According to rVV10, Hf<sub>4</sub>S<sub>7</sub>Te in Pm (remark: without LO-TO splitting) has a maximum zone-center phonon frequency (no LO-TO splitting) of 318 cm⁻¹.
According to HSE06 hybrid DFT, Sr<sub>2</sub>H<sub>3</sub>Br in P-3m1 (at the lattice parameters of Ba<sub>2</sub>H<sub>3</sub>Br) (remark: without LO-TO splitting) has a maximum zone-center phonon frequency (no LO-TO splitting) of 825 cm⁻¹.
At the HSE06 hybrid DFT level, MnAu<sub>5</sub> in P-62m (under 6 GPa) (remark: without LO-TO splitting) shows a maximum zone-center phonon frequency (no LO-TO splitting) of 180 cm⁻¹.
At the DFT (PBEsol) level, MoTiSiC<sub>3</sub> in P3m1 (remark: without LO-TO splitting) shows a maximum zone-center phonon frequency (no LO-TO splitting) of 768 cm⁻¹.
At the r2SCAN meta-GGA level, Ti<sub>3</sub>Co<sub>2</sub>Ni<sub>3</sub> in P-62m (remark: without LO-TO splitting) shows a maximum zone-center phonon frequency (no LO-TO splitting) of 297 cm⁻¹.
At the r2SCAN meta-GGA level, ZrCuIn in F-43m (at the lattice parameters of ZrAuIn) (remark: without LO-TO splitting) shows a maximum zone-center phonon frequency (no LO-TO splitting) of 170 cm⁻¹.
According to r2SCAN meta-GGA, marcasite-type NiSe<sub>2</sub> (remark: without LO-TO splitting) has a maximum zone-center phonon frequency (no LO-TO splitting) of 210 cm⁻¹.
According to r2SCAN meta-GGA, BiInF4 in C2/c (on the lattice of LuInF4) (remark: without LO-TO splitting) has a maximum zone-center phonon frequency (no LO-TO splitting) of 481 cm⁻¹.
At the DFT (PBEsol) level, ZrV2C2 in Immm (on the lattice of TiV2C2) (remark: without LO-TO splitting) shows a maximum zone-center phonon frequency (no LO-TO splitting) of 755 cm⁻¹.
According to DFT (PBEsol), AlNbO<sub>4</sub> in Pnc2 (remark: without LO-TO splitting) has a maximum zone-center phonon frequency (no LO-TO splitting) of 865 cm⁻¹.
According to HSE06+D3, C2HgN2S2 in P21/c (on the lattice of C2HgN2Se2) (remark: without LO-TO splitting) has a maximum zone-center phonon frequency (no LO-TO splitting) of 2280 cm⁻¹. Experiment gives unstrained C2HgN2S2 (C2/m) a highest zone-centre phonon of 2112 cm⁻¹ (Raman spectroscopy).
At the HSE06 hybrid DFT level, Ge<sub>7</sub>C in Amm2 (remark: without LO-TO splitting) shows a maximum zone-center phonon frequency (no LO-TO splitting) of 553 cm⁻¹.
According to Stillinger-Weber (force field), CdZn<sub>3</sub>Se<sub>4</sub> in P-4m2 (+1.5% (110) biaxial strain) (remark: without LO-TO splitting) has a maximum zone-center phonon frequency (no LO-TO splitting) of 325 cm⁻¹.
At the PET-MAD-S 1.6 (machine-learned potential) level, MgTa<sub>2</sub>Zr in P4mm (remark: without LO-TO splitting) shows a maximum zone-center phonon frequency (no LO-TO splitting) of 237 cm⁻¹.
At the DFT-LDA level, TiMnRhPb in F-43m (remark: without LO-TO splitting) shows a maximum zone-center phonon frequency (no LO-TO splitting) of 223 cm⁻¹.
According to Stillinger-Weber (force field), CdHg<sub>2</sub>S<sub>2</sub>Se in Cmc2<sub>1</sub> (remark: without LO-TO splitting) has a maximum zone-center phonon frequency (no LO-TO splitting) of 354 cm⁻¹.
According to r2SCAN meta-GGA, La<sub>2</sub>AsTe in R-3m (+0.5% (11-20) biaxial strain) (remark: without LO-TO splitting) has a maximum zone-center phonon frequency (no LO-TO splitting) of 169 cm⁻¹.
At the SG4 level, Ca<sub>2</sub>AlTaO<sub>6</sub> in Fm-3m (remark: without LO-TO splitting) shows a maximum zone-center phonon frequency (no LO-TO splitting) of 911 cm⁻¹.
According to PET-OMat-S (machine-learned potential), FeAu2Cu in P4/mmm (remark: without LO-TO splitting) has a maximum zone-center phonon frequency (no LO-TO splitting) of 204 cm⁻¹.
According to r2SCAN meta-GGA, B<sub>3</sub>N<sub>2</sub>P in I-4m2 (remark: without LO-TO splitting) has a maximum zone-center phonon frequency (no LO-TO splitting) of 1050 cm⁻¹.
At the r2SCAN meta-GGA level, Li<sub>2</sub>InGaTe<sub>4</sub> in I-4 (remark: without LO-TO splitting) shows a maximum zone-center phonon frequency (no LO-TO splitting) of 322 cm⁻¹.
According to rVV10, SnPtS2Te2 in P3m1 (-1% biaxial strain in the (0001) plane) (remark: doubtful: it relaxed to a cell whose proportions differ from the given one's by over 8%; without LO-TO splitting) has a maximum zone-center phonon frequency (no LO-TO splitting) of 266 cm⁻¹.
According to r2SCAN meta-GGA, W<sub>2</sub>InGaO<sub>8</sub> in Imm2 (under 6 GPa) (remark: without LO-TO splitting) has a maximum zone-center phonon frequency (no LO-TO splitting) of 801 cm⁻¹.
According to HSE06 hybrid DFT, Ta2Nb3W in R-3m (remark: without LO-TO splitting) has a maximum zone-center phonon frequency (no LO-TO splitting) of 363 cm⁻¹.